Calculated properties

When the (010) surface plane of Bi$_3$AsSe$_3$ in P2$_1$/m (10.5 Å film) is calculated with HSE12s, the computed minimum direct band gap is 0.492 eV.
We ran HSE06@PBE on Al$_2$Ge$_2$O$_7$ in C2/c and found that its computed minimum direct band gap is 5.604 eV.
As measured, bulk Li2TeS3 (P21/c) has a band gap of 1.95 eV (powder, diffuse reflectance). We ran DFT-HSE06 on the (001) surface of Li2TeS3 in P21/c (7.7 Å film) and found that its computed minimum direct band gap is 1.856 eV.
Experiment gives bulk CuInS2 (chalcopyrite, I-42d) a band gap of 1.53 eV (single crystal, 300 K, spectroscopic ellipsometry). We ran GW (G0W0 from r2SCAN) on the (11-20) surface of CuInS2 in R3m (5.8 Å film) and found that its computed minimum direct band gap is 1.354 eV.
We ran HSEsol on the (010) surface of MgZnSe2 in Pmc21 (14.2 Å film) and found that its computed minimum direct band gap is 2.972 eV.
We ran HISS on the (100) surface of AgNbSe3 in No. 63 (t_film = 6.9 Å) and found that its computed minimum direct band gap is 1.145 eV.
We ran r2SCAN+D3(BJ)-ATM on the (11-20) surface of SrMg5P4 in P-3m1 (6.3 Å film) and found that its computed minimum direct band gap is 1.403 eV.
When the (100) surface plane of ordered AlAs$_{0.2}$Sb$_{0.8}$ in Imm2 (8.6 Å film) is calculated with DFT-HSE06, the computed minimum direct band gap is 1.457 eV.
In experiments on Cd0.2Zn0.8S (alloy, F-43m), the band gap is 3.25 eV (film, 190 nm, optical absorption). When the (010) surface plane of ordered Cd$_{0.2}$Zn$_{0.8}$S in Imm2 (9.6 Å film) is calculated with HISS, the computed minimum direct band gap is 3.668 eV.
We ran HISS on InNa$_5$O$_4$ in Pmmn and found that its computed minimum direct band gap is 4.132 eV.
We ran HISS on the (11-20) surface of SrCu2Se2 in P-3m1 (8.2 Å film) and found that its computed minimum direct band gap is 2.277 eV.
Measurements on YNbO4 (C2/c) find an optical gap of 4.3 eV (luminescence excitation spectrum). We ran DFT (LDA) on tetragonal yttrium niobate in I4$_1$/a and found that its computed minimum direct band gap is 4.094 eV.